Computed values

V7Co (space group I4/mmm)
functional: hybrid DFT (HSE06)
formation energy: -0.03 eV per atom

alpha-NiMoO4, under biaxial strain of +2.4% in the (001) plane
functional: DFT-PBEsol
directional harmonic mean hole mass ⟨1/m_h*⟩⁻¹: 1.330 m0
maximum atom-resolved spin moment: 1.530 μB
E_strain: 8.998 meV/atom
mean in-plane stress σ_∥ (positive = tensile): 4.873 GPa
experimental value: unstrained NiMoO4 (C2/m): ordered moment 1.62 μB (for Ni, 1.5 K, neutron powder diffraction)

CrCo5 (space group P-62m)
functional: DFT-PBEsol
remark: doubtful
net magnetization: 0.64 Bohr magnetons per atom

ε-Ni3N, +1% strain applied along the [1-100] axis
functional: DFT-PBEsol
atomic volume: 9.5 Å^3/atom

LuTiTaO6 (space group P-31c)
functional: DFT-PBEsol
atomic volume: 12.0 Å^3/atom

NbCo3Al2 (space group P4/mmm)
functional: DFT (LDA)
formation energy: -0.52 eV per atom

IrSi2 (space group Fm-3m)
functional: MACE-MPA-0 (machine-learned potential)
formation energy: -0.52 eV per atom

C2Cl4N3P (space group Cmcm)
functional: DFT (LDA)
atomic volume: 17.7 Å^3/atom

Nb4CuTe8 (space group F-43m)
functional: DFT (r2SCAN)
formation energy: -0.45 eV per atom

V3Cr3Sb2 (space group R32), external pressure of 5 GPa
functional: DFT (r2SCAN)
lattice parameter a: 6.761 Å
c: 8.296 Å
density ρ: 8.379 g/cm³
average nearest-neighbor distance ⟨d_NN⟩: 2.457 Å
shortest bond length from Sb to its first coordination sphere: 2.654 Å
distance from Sb to its farthest first-shell neighbor: 2.697 Å

SnNS3 (space group R-3)
functional: r²SCAN+rVV10
lattice parameter a: 5.657 Å
c: 21.63 Å
density ρ: 3.805 g/cm³
average nearest-neighbor distance ⟨d_NN⟩: 1.898 Å

MgCd2Sn2S5 (space group R-3m)
functional: DFT (LDA)
remark: doubtful: the gap is so narrow that the bands may be inverted
directional harmonic mean hole mass ⟨1/m_h*⟩⁻¹: 0.376 m0

LaFe2CoC (space group P4/mmm)
functional: DFT (r2SCAN)
calculated energy gap: 0.00 eV

In2BiTe (space group R-3m)
functional: DFT-PBEsol
atomic volume: 29.5 Å^3/atom

CoPt3Ni4 (space group Imm2), under biaxial strain of +2% in the (100) plane
functional: HISS
calculated energy gap: 0.00 eV

NaScPb2O6 (space group R3)
functional: vdW-DF-C09
atomic volume: 13.6 Å^3/atom